Computed values

According to r2SCAN+rVV10, hexagonal CsY₄Se₅ (P-6m2, hexagonal) has an average volume per atom of 26.7 Å³/atom.
At the DFT-HSE06 level, triclinic BiGeO₂(AsO₄) (P1, triclinic) shows an average volume per atom of 15.8 Å³/atom.
According to DFT-r2SCAN, orthorhombic InRhO₃ (Pnma, orthorhombic) has an average volume per atom of 11.0 Å³/atom.
At the DFT-r2SCAN level, Mo5Re3 (Im-3m) shows an average volume per atom of 15.3 Å³/atom.
According to r2SCAN+rVV10, Cs3RhClF5 (Cm) has an average volume per atom of 23.0 Å³/atom.
At the DFT-r2SCAN level, AgO (I41/a) shows an average volume per atom of 13.4 Å³/atom. Experiment gives it a volume of 13.31 Å³/atom (diffraction).
According to HSE06+D3, monoclinic ordered Hg₀.₅Zn₀.₅I₂ (P2₁/m, monoclinic) has an average volume per atom of 36.7 Å³/atom.
According to DFT-r2SCAN, tetragonal ZrMo₅Tc₆ (P4/mmm, tetragonal) has an average volume per atom of 15.4 Å³/atom.